DFT results

| Compound | Symmetry | Theory | Volume [Å³ per atom] | measured |
|---|---|---|---|---|
| Ti6C4Sb3 | P-6m2, no. 187 | DFT (r2SCAN) | 15.2 | - |
| Mg2CoNi3 | P6_3/mmc, no. 194 | DFT (r2SCAN) | 12.9 | - |
| LaZn3As3 | P-3m1, no. 164 | DFT (r2SCAN) | 22.5 | LaZn3As3 (Pnma): volume = 21.41 Å³/atom (296 K, diffraction) |
| TlCl | Cmcm | r²SCAN+rVV10 | 29.4 | TlCl (Pm-3m): volume = 29.68 Å³/atom (diffraction) |
| NiSb2O4 | P42/mbc | r²SCAN+U | 15.1 | volume = 14.79 Å³/atom (diffraction) |
| Mn2Fe7Si3 | P-1, no. 2 | DFT (r2SCAN) | 11.8 | - |
| MgGa2SnAs4 | I-42m, no. 121 | r²SCAN+rVV10 | 24.8 | - |
| MnTe (manganese monotelluride) | P4/nmm, no. 129 | r²SCAN+rVV10 | 28.8 | MnTe (P63/mmc): volume = 25.25 Å³/atom (diffraction) |
| MoO(PO4) | P4/n, no. 85 | r²SCAN+U | 11.7 | MoO(PO4) (Cc): volume = 12.23 Å³/atom (300 K, diffraction) |
| Mg4Te3Se | I-42m, no. 121 | r²SCAN+rVV10 | 31.4 | - |
| Ag2GeSeS2 | Cmc2_1, no. 36 | r²SCAN+rVV10 | 23.1 | - |
| TaSi2N4 | P-6m2, no. 187 | r²SCAN+rVV10 | 11.2 | - |
| wurtzite beryllium monoxide | - | r²SCAN+U | 6.8 | volume = 6.90 Å³/atom (diffraction) |
| Ca7AgZn8O16 | Pmn21 | r²SCANh | 11.8 | - |
| LiCa4FePd10O16 | I-42m, no. 121 | DFT (r2SCAN) | 11.8 | - |
| Fe3AlB4 | Pmmm, no. 47 | DFT (r2SCAN) | 8.5 | - |
| L10 FeNi | - | DFT (r2SCAN) | 11.1 | volume = 11.49 Å³/atom (diffraction) |
| Y3W2SbO12 | Pc, no. 7 | DFT (r2SCAN) | 12.7 | - |
| Ti8Ge16O47Se | P1, no. 1 | hybrid DFT (HSE06) | 13.0 | - |
| CdAl2SiP4 | Pmn2_1, no. 31 | DFT (r2SCAN) | 20.9 | - |
| Y2Os3Ir | R-3m | DFT (r2SCAN) | 17.9 | - |
| Pb3S2F2 | I213 | DFT (r2SCAN) | 26.7 | - |
| Sc35Al12N25 | C2/m, no. 12 | DFT (r2SCAN) | 13.8 | - |
| Mg47Zn6RuN36 | P-6 | DFT (r2SCAN) | 12.4 | - |